Task: estimate the LDA result for hcp osmium ((0001) biaxial strain, ε = +1.5%).
Answer: calculated E<sub>g</sub> 0.00 eV
Experiment gives unstrained Os (P63/mmc) a band gap of 0 eV (a metal, no gap).

Q: What does PBEsol give for PdTaZnZr in P4mm, no. 99?
A: The N(E) within ~0.2 eV of E<sub>F</sub> is 0.986 states/eV per atom and the mean Fermi velocity ⟨v<sub>F</sub>⟩ is 3.427 10⁵ m/s.

Q: What does PBEsol give for AlGa<sub>2</sub>P<sub>2</sub>Sb in P3m1, no. 156?
A: The formation energy from the elements is -0.28 eV per atom.

Task: estimate the LDA result for Ag<sub>3</sub>Sn in P-6m2, no. 187.
Answer: formation energy from the elements 0.09 eV per atom
Experiment gives Ag3Sn (Pmmn) a formation enthalpy of -18.8 kJ/mol (extrapolated from measurements at 327 to 427 K, at 298 K, by electromotive force measurements).

Q: What does rSCAN give for C<sub>5</sub>Si<sub>4</sub>Ta in Imm2, no. 44 (remark: doubtful: it includes the strain energy of another functional's geometry)?
A: The formation energy from the elements is -0.13 eV per atom.

Task: estimate the PBEsol+U result for niobium iron antimonide in F-43m, no. 216.
Answer: atomic volume 16.8 Å3/atom

Task: estimate the MACE-MPA-0+D3(BJ) (machine-learned potential) result for hafnium titanate in P2<sub>1</sub>2<sub>1</sub>2, no. 18.
Answer: formation energy from the elements -3.47 eV per atom
As measured, HfTiO4 (orthorhombic alpha-PbO2 type, disordered, Pbcn) has a formation enthalpy of -2034 kJ/mol, or -3.513 eV/atom (powder, 298 K, oxide-melt solution calorimetry with tabulated oxide enthalpies).

Q: What does r2SCAN give for S<sub>4</sub>Se<sub>4</sub>Sn<sub>3</sub>Ti in Cm, no. 8 (-3% uniaxial strain parallel to [100])?
A: The lattice constant a is 12.27 angstrom, the unit cell dimension b is 7.667 angstrom, the unit-cell parameter c is 7.397 angstrom, the ρ is 4.807 g/cm³, the ⟨d<sub>NN</sub>⟩ is 2.545 angstrom and the min. Ti–1NN distance is 2.392 angstrom.

Q: What does PBE+U give for Ni<sub>2</sub>O<sub>9</sub>SrTa<sub>2</sub> in Cmc2<sub>1</sub>, no. 36?
A: The atomic volume is 13.1 Å3/atom.

Task: estimate the PET-MAD-S 1.6 (machine-learned potential) result for chalcopyrite zinc silicon arsenide ((100) biaxial strain, ε = -1%).
Answer: strain energy E<sub>s</sub> 1.622 meV per atom and average in-plane normal stress (+ tensile, − compressive) -1.185 GPa

Q: What does PBEsol give for InN<sub>2</sub>Sc in P4/mmm, no. 123 (remark: without LO-TO splitting)?
A: The highest-frequency Γ mode without LO–TO splitting is 507 cm-1.

Q: What does r2SCAN give for 19H-SiC in P3m1 (+3% biaxial strain in the (0001) plane)?
A: The lattice constant a is 3.170 angstrom, the unit-cell parameter c is 47.61 angstrom, the ρ is 3.054 g/cm³, the ⟨d<sub>NN</sub>⟩ is 1.895 angstrom, the min. C–1NN distance is 1.892 angstrom and the longest C–neighbour distance in the first coordination sphere is 1.931 angstrom.
Experiment gives unstrained SiC (19H, P3m1) a = 3.079, c = 47.85 Å. Experiment gives unstrained SiC (phase not stated) a density of 3.21 g/cm³ (platelets).

Q: What does PBE give for Ge<sub>2</sub>OTeZr<sub>2</sub> in P4mm, no. 99 (7.5 GPa) (remark: doubtful: the average over energy may be far from the value at the Fermi level itself, and can even change the other way)?
A: The N(E) within ~0.2 eV of E<sub>F</sub> is 0.162 states/eV per atom.

Q: What does PBEsol give for Cr<sub>3</sub>Te<sub>4</sub> in C2/m, no. 12 (magnetic moments reversed on every other (010) plane)?
A: The magnetic moment per atom is 0.00 μB/atom.
Measurements on Cr3Te4 (monoclinic, C2/m) find a saturation moment per atom of 0.986 μB.

Task: estimate the HSE06@PBE result for MgCdZnTe3 in P3m1.
Answer: calculated E<sub>g</sub>^dir 1.686 eV

Task: estimate the PBEsol result for Hf2ZrMoN4 in P3m1.
Answer: N(E) within ~0.2 eV of E<sub>F</sub> 0.397 states/eV per atom

Q: What does rigid-ion Morse (force field) give for GeMg<sub>2</sub>O<sub>6</sub>Si in R3, no. 146 ((0001) biaxial strain, ε = -2.4%)?
A: The atomic volume is 9.3 Å3/atom.

Task: estimate the PBEsol result for Ge<sub>5</sub>Pb in P2<sub>1</sub>, no. 4 ((001) biaxial strain, ε = +1%).
Answer: average in-plane normal stress (+ tensile, − compressive) 0.983 GPa

Task: estimate the LDA result for CsF<sub>6</sub>KW in P4<sub>2</sub>/mmc, no. 131.
Answer: energy relative to the F-43m ordering -11.41 meV per atom

Q: What does PBE give for body-centered cubic nickel?
A: The N(E) within ~0.2 eV of E<sub>F</sub> is 1.577 states/eV per atom, the mean Fermi velocity ⟨v<sub>F</sub>⟩ is 2.785 10⁵ m/s, the spin polarization P close to the Fermi level is -63.43 % and the largest local magnetic moment (spin contribution) is 0.586 Bohr magnetons.
In the lab, Ni (Fm-3m) shows an ordered moment of 0.6 μB (for Ni, reduced to saturation at 0 K).

Q: What does r2SCANh give for PbGe4Se3Te2 in R3m (remark: doubtful)?
A: The calculated E<sub>g</sub>^dir is 0.734 eV.

Task: estimate the PET-MAD-S 1.6 (machine-learned potential) result for CdCu<sub>2</sub>S<sub>4</sub>Ti in I-42m, no. 121 (-2.25% biaxial strain parallel to (110), zero out-of-plane strain).
Answer: lowest zone-center optical phonon frequency (negative if imaginary) 47.33 cm-1

Task: estimate the r2SCAN result for AlIn<sub>2</sub>O<sub>6</sub>Sc in P-6m2, no. 187 (fixed ScGa<sub>2</sub>AlO<sub>6</sub> cell) (remark: doubtful).
Answer: electron effective mass 0.71 m0

Q: What does PBEsol give for C<sub>2</sub>SiTa in P3m1, no. 156 (fixed TiSiC<sub>2</sub> cell)?
A: The N(E) within ~0.2 eV of E<sub>F</sub> is 0.452 states/eV per atom and the mean Fermi velocity ⟨v<sub>F</sub>⟩ is 3.798 10⁵ m/s.

Q: What does rev-vdW-DF2 give for S<sub>2</sub>WZr in Pmm2, no. 25?
A: The N(E) within ~0.2 eV of E<sub>F</sub> is 0.538 states/eV per atom and the mean Fermi velocity ⟨v<sub>F</sub>⟩ is 4.724 10⁵ m/s.

Q: What does r2SCAN give for BST50 in Amm2, no. 38?
A: The atomic volume is 12.5 Å3/atom.

Q: What does optB88-vdW give for fcc La in Fm-3m?
A: The atomic volume is 35.9 Å3/atom.
Experimentally, La (Fm-3m) has a volume of 37.30 Å³/atom (diffraction).

Task: estimate the PBEsol result for NbO<sub>10</sub>Ta<sub>3</sub> in Pmm2, no. 25.
Answer: harmonic average of the effective mass of holes over crystal directions 1.783 m0

Task: estimate the r2SCAN+D3(BJ) result for B2NSb in Cmm2.
Answer: ρ 4.197 g/cm³, ⟨d<sub>NN</sub>⟩ 1.631 angstrom, lattice constant a 2.945 angstrom, unit cell dimension b 7.480 angstrom, unit-cell parameter c 5.653 angstrom and average distance from the Sb site to its 3 nearest neighbors 2.101 angstrom

Q: What does PBE give for AlC<sub>2</sub>W<sub>3</sub> in P6<sub>3</sub>/mmc, no. 194?
A: The formation energy from the elements is 0.11 eV per atom.

Task: estimate the PBEsol result for hafnium carbide in P6<sub>3</sub>mc, no. 186.
Answer: electron effective mass 0.41 m0

Task: estimate the MACE-MPA-0 (machine-learned potential) result for α-tungsten monoboride in I4<sub>1</sub>/amd, no. 141 ((001) biaxial strain, ε = -1%).
Answer: strain energy E<sub>s</sub> 4.381 meV per atom and average in-plane normal stress (+ tensile, − compressive) -6.698 GPa